Computed values

## Ga4S3Se (P3m1, no. 156), -2.4% biaxial strain in the (0001) plane, other dimensions held
PBE+D3(BJ) results
strain-induced change in total energy: 11.94 meV/atom
mean in-plane stress (negative in compression): -3.558 GPa

## AuCs2O6Pt (Fm-3m, no. 225), at 10 GPa
PBEsol results
density of states within about 0.2 eV of the Fermi energy: 1.013 states/eV per atom

## CrS2 (Fd-3m)
PBEsol results
mean atomic volume: 16.8 Å³ per atom

## Fe2Co2Pd3Ni (P2/m), +1.6% biaxial strain in the (001) plane
PBEsol results
net magnetization: 1.43 Bohr magnetons per atom

## rock-salt MgS (Fm-3m)
PBE results
effective mass of electrons: 0.34 m_0

## C (Fd-3m)
r2SCAN+rVV10 results
mean atomic volume: 5.6 Å³ per atom
measured: volume 5.67 Å³/atom (303 K, diffraction)

## BrClZr (P4/nmm, no. 129)
WC results
computed bandgap: 0.00 eV

## N2WZr (P-6, no. 174)
SCAN results
density of states within about 0.4 eV of the Fermi energy: 0.155 states/eV per atom

## CoFeN2 (P-4m2)
PBE results
density of states within about 0.2 eV of the Fermi energy: 0.626 states/eV per atom
mean Fermi velocity ⟨v_F⟩: 3.325 10⁵ m/s

## beta-Si3N4 (P63/m), +3.6% uniaxial strain along [1-100]
CHGNet 0.3.0 (machine-learned potential) results
mean atomic volume: 10.8 Å³ per atom
measured: unstrained Si3N4 (P63/m): volume 10.39 Å³/atom (150 K, diffraction)

## SeTeW, atomically thin sheet, +1.5% biaxial strain in its plane
PBE results
remark: doubtful
CBM depth below vacuum: 3.46 eV

## Tl3TaSe4 (I-43m)
PBEsol results
mean atomic volume: 29.8 Å³ per atom

## N2SiZn (R3m, no. 160), +1.6% biaxial strain in the (0001) plane
PBE0@PBE results
computed lowest direct band-gap energy E_dir: 2.545 eV

## AuNi3 (R-3m, no. 166)
PBE results
density of states within about 0.2 eV of the Fermi energy: 1.426 states/eV per atom
mean Fermi velocity ⟨v_F⟩: 2.383 10⁵ m/s
spin polarization around the Fermi energy: -74.43 %
maximum site-projected spin moment: 0.671 μ_B

## cubic O2Zr
PBE results
lowest Γ-point phonon frequency excluding acoustic modes (imaginary reported as negative): 216.0 1/cm

## Pb6C5Ge (P31m)
PBE results
formation energy per atom: 1.30 eV/atom

## rhombohedral BaTiO3 (R3m), -1.5% biaxial strain in the (0001) plane
PBEsol results
lowest Γ-point phonon frequency excluding acoustic modes (imaginary reported as negative): 171.7 1/cm
average electronic part of the relative permittivity: 6.161
isotropically averaged refractive index n(λ → ∞): 2.482
birefringence n_∥ − n_⊥ relative to the optic axis: -0.061
measured: unstrained BaTiO3 (P4mm): electronic permittivity 5.8 (from n squared), size of the birefringence 0.097 (single crystal, at 450 nm); unstrained BaTiO3 (phase not stated): refractive index 2.42 (at 632.8 nm, above the Curie temperature)

## HfN2Zr (P4/mmm, no. 123), +1% biaxial strain in the (100) plane
PBEsol results
c-axis lattice parameter: 4.571 Å
mass per unit volume: 10.55 g cm⁻³
average distance from each atom to its closest neighbor: 2.264 Å
distance from nitrogen to the closest atom in its first coordination shell: 2.264 Å
longest N–neighbour distance in the first coordination sphere: 2.285 Å
out-of-plane strain normal to (100): -0.678 %

## BrFN2Ti2, atomically thin sheet, +1% biaxial strain in its plane
PBEsol results
remark: without LO-TO splitting
highest optical phonon frequency at Γ: 630 1/cm

## Ga2SeTe, atomically thin sheet
LDA results
remark: doubtful
ionisation energy: 5.21 eV

## CaO4S (F-43m, no. 216), +2% uniaxial strain along [111], other dimensions held
RPBE results
remark: doubtful
harmonic mean of the directional hole effective masses: 4.178 m_0

## SnGeSi4N8 (Pm)
PET-OMAD-S (machine-learned potential) results
remark: without LO-TO splitting
highest optical phonon frequency at Γ: 1039 1/cm

## Ag3Au3Sn2 (Pm, no. 6), +1.5% shear strain between [001] and [010]
PBEsol results
strain-induced change in total energy: 0.020 meV/atom
shear stress: 0.015 GPa

## L11 CuPt (R-3m, no. 166), at 12 GPa
MEAM (force field) results
mean atomic volume: 13.1 Å³ per atom